Computed values

* NaGeSi2BO8 (P-1): HSE calculated E_g 6.37 eV
* Ca3GeSe3S (Pmn2_1): G0W0 with spin-orbit coupling calculated E_g 1.46 eV
* BaW6O12 (R-3): HSE calculated E_g 2.85 eV
* Cu16B15PSe16S16 (P1): r²SCANh calculated E_g 1.51 eV
* Mg29Ga2Te32 (P-42m): r²SCAN+rVV10 calculated E_g 1.48 eV
* Hg2SO4 (P2/c): DD-RSH-CAM with spin-orbit coupling calculated E_g 4.29 eV
* Cs2TlAgCl6 (Fm-3m): r²SCAN+rVV10 calculated E_g 0.00 eV [expt.: band gap = 2.0 eV]
* Y3CuSnS7 (P6_3): HSE calculated E_g 2.55 eV
* NaLi3V4O12 (C2): r²SCAN calculated E_g 3.42 eV
* Li2ZnO2 (P6_3/mmc): HSE calculated E_g 3.37 eV
* NaNbF6 (R-3): HSE calculated E_g 7.75 eV
* CsLuF4 (Pmma): r²SCAN calculated E_g 6.63 eV
* NaTi2(AsO4)3 (R-3c): HSE calculated E_g 4.33 eV
* Cd(OH)F (P6_3mc): HSE calculated E_g 3.89 eV
* WMoO6 (R3m): HSE calculated E_g 3.46 eV
* Sr3Lu(BO3)3 (P1): HSE calculated E_g 5.86 eV
* K2HgO2 (I4/mmm): HSE calculated E_g 3.42 eV
* Ca2LaMg2Ge2O8(AsO4) (Ibca): r²SCAN calculated E_g 3.81 eV
* TiMo7N12 (Cm): GGA-PBEsol calculated E_g 0.00 eV
* LuSeI (Pmmn): HSE calculated E_g 3.20 eV
* Sc2Nb2F13 (P-1): HSE calculated E_g 0.66 eV
* CaHgTe2 (C2/m): DD-r²SCANH with spin-orbit coupling calculated E_g 1.83 eV
* MgF2 (Pa-3): HSE calculated E_g 9.39 eV [expt.: MgF2 (P42/mnm): band gap = 12.0 eV]
* ReRuAlSi2 (Cmcm): r²SCAN calculated E_g 0.30 eV
* Zr3TlB5 (R-3m), no spin: r²SCAN calculated E_g 0.00 eV
* CrB6O12 (R-3): r²SCAN+rVV10 calculated E_g 1.24 eV
* CeCmO4 (P4/nmm): HSE calculated E_g 0.00 eV
* K2MgZnAs2 (P-4m2): HSE06+D3 calculated E_g 1.51 eV
* Ca2FeScO5 (Pmc21): r²SCAN+U calculated E_g 3.08 eV
* Sn2O3 (Pca2_1): r²SCAN+rVV10 calculated E_g 1.88 eV
* K2Tl2V2O7 (P-3m1): HSE calculated E_g 3.18 eV
* RbGaGe4Se10 (Pc): HSE calculated E_g 1.68 eV